DFT results

Crystal, Symmetry, Case, Functional, Remark, Result, experiment
Ga₅Al₃N₄P₄, Pm, "neutral N vacancy (site 2 of 4), 32-atom cell, from the pure elements", r2SCAN meta-GGA, -, formation enthalpy 2.72 eV, -
Ag2CrGaF8, Cmmm, "neutral F vacancy (next to 1 Cr), 24-atom cell, from the pure elements", HSE06 hybrid DFT, doubtful: it includes the strain energy of another functional's geometry, formation enthalpy 4.15 eV, -
ScIrSn, P4/nmm, "Zr substituting for Sc, 1 in 8", OFR2, "doubtful: the average over energy may be far from the value at the Fermi level itself, and can even change the other way", electronic density of states near the Fermi level (within about 0.4 eV) 0.455 states/eV per atom, -
orthorhombic BeSiN₂, -, "vanadium atom occupying a Si lattice site, 1 in 8", SOGGA, -, net spin magnetization integrated over the cell 0.998 μ_B; largest single-site spin moment (m_max) 0.902 μ_B, -
Au5Ag2Zn5, C2/m, "neutral Zn-on-Au antisite (next to 2 Ag, 3 Au and 7 Zn), 36-atom cell", r2SCAN meta-GGA, doubtful, electronic density of states near the Fermi level (within about 0.4 eV) 0.275 states/eV per atom, -
Sr₃Pd₈Au, C2/m, "neutral Pd antisite on the Sr site (16-fold site), 36-atom cell, from the pure elements", GGA-PBEsol, -, formation enthalpy 2.61 eV, -
GaAl₃As₄, R3m, "neutral As vacancy (site 2 of 4), under -2% of biaxial strain in the (0001) plane ({111} on the underlying cubic axes), 32-atom cell", LAK, -, computed largest spacing between adjacent energy levels near the Fermi level 0.240 eV; computed E_LUMO − E_HOMO 0.000 eV, "undoped Ga0.25Al0.75As (alloy, F-43m): band gap 2.0 eV (300 K, indirect, Schottky barrier photoresponse)"
Pb2SnS3, Immm, "(001) surface, 6.2 Å film", TASK, -, electron work function 3.13 eV, -
VW₃, Fm3̄m, -, r2SCAN meta-GGA, -, electronic density of states near the Fermi level (within about 0.4 eV) 0.431 states/eV per atom, -
Ru₂Co, P3̄m1, -, MS-B86bl, -, magnetic moment per atom 0.63 Bohr magnetons per atom, -
Ca6YSe8, I4/mmm, "Cd substituting for Ca, 1 in 12", HSE06 hybrid DFT, -, electronic density of states near the Fermi level (within about 0.4 eV) 0.375 states/eV per atom, -
Mg₂Cd₃S₂Se₃ (010) surface, Cm, 8.4 Å film, r2SCAN meta-GGA, -, computed VBM–CBM gap 2.52 eV, -
V₃Ag₂SbS₆, P6̄2m, -, r²SCAN+D3(BJ)-ATM, -, electronic density of states near the Fermi level (within about 0.4 eV) 0.532 states/eV per atom, -
Y4Si3Ge3, Cm, -, mBEEF, doubtful: it includes the strain energy of another functional's geometry, formation energy referenced to the Immm phases of Y₂Ge₃ and Y₂Si₃ -3.525 meV atom⁻¹, -
L12 Pt₃Al, -, "Na atom occupying an Al lattice site, 1 in 8", r²SCAN+D3(BJ), -, substitutional energy 2.33 eV, -
Ba2Ir3O8, C2/m, "(110) surface, 11.1 Å film", r²SCAN+D3(BJ)-ATM, -, ionization energy 3.47 eV, -
CaAu, Cmcm, -, r2SCAN meta-GGA, -, electronic density of states near the Fermi level (within about 0.4 eV) 0.496 states/eV per atom, -
NbPd₂, Immm, "In atom occupying a Pd lattice site, 1 in 18", GGA-PBEsol, -, electronic density of states near the Fermi level (within about 0.4 eV) 0.596 states/eV per atom, -
Zr₃AlO, Cmcm, "neutral Zr vacancy (15-fold site), 30-atom cell, from the pure elements", GGA-PBEsol, -, formation enthalpy 2.71 eV, -
HfTi₄Te₁₀, P3̄m1, -, HSE06+D3(BJ), -, electronic density of states near the Fermi level (within about 0.4 eV) 0.316 states/eV per atom, -
Mg₃CdZn₂O₆, C222, "neutral Mg vacancy (site 1 of 2), 48-atom cell", GGA-PBEsol, -, computed largest spacing between adjacent energy levels near the Fermi level 1.486 eV; computed E_LUMO − E_HOMO 0.000 eV, -
W2TiSi2C5, R3m, "Ge substituting for Si (site 2 of 2), 1 in 8", r2SCAN meta-GGA, -, electronic density of states near the Fermi level (within about 0.4 eV) 0.361 states/eV per atom, -
Sc₂MoO₆ (001) surface, P4₂/mnm, 9.3 Å film, r2SCAN meta-GGA, -, surface energy per unit area 1.40 J/m², -
Pt₃Zn₂ (101̄1) surface, R3̄m, 9.7 Å film, BEEF-vdW, -, electron work function 5.06 eV, -
low-temperature orthorhombic La₂NiO₄, -, "Eu atom occupying a La lattice site, 12.5% Eu", GGA-PBEsol, -, unit cell dimension a 5.329 Å; b 12.61 Å; c 5.338 Å; average bond length at the dopant site (9 nearest neighbors) 2.624 Å; per-atom volume change ΔV/V0 -1.134 %, -
rock-salt CoO, Fm-3m, -, PET-OMat-S (machine-learned potential), -, volume 9.9 Å³ per atom, volume 9.71 Å³/atom (diffraction)
Au₉Ga₂Bi, P6/mmm, "Si atom occupying a Ga lattice site, 1 in 6", HSE06 hybrid DFT, -, electronic density of states near the Fermi level (within about 0.4 eV) 0.239 states/eV per atom, -
Pb3S2I2, C2/m, -, HSE06 hybrid DFT, -, computed VBM–CBM gap 2.09 eV, -
Ta₂NbMoCo₈, P3m1, "neutral Co vacancy (site 3 of 4), 36-atom cell, from the pure elements", r2SCAN meta-GGA, -, formation enthalpy 2.23 eV, -
LaRhNiGa₂ (100) surface, P4/nmm, 6.4 Å film, r²SCAN+rVV10, -, electron work function 3.84 eV, -
Sc₂HfFe₉, R3̄m, "neutral Fe vacancy (site 2 of 3), 36-atom cell, from the pure elements", optPBE-vdW, doubtful: it includes the strain energy of another functional's geometry, formation enthalpy 1.31 eV, -
Ni6Au2Sn4BiSb, P1, -, GAM, doubtful: it includes the strain energy of another functional's geometry, formation energy referenced to the Cm phases of Ni₃AuSn₂Sb and Ni₃AuSn₂Bi 1.156 meV atom⁻¹, -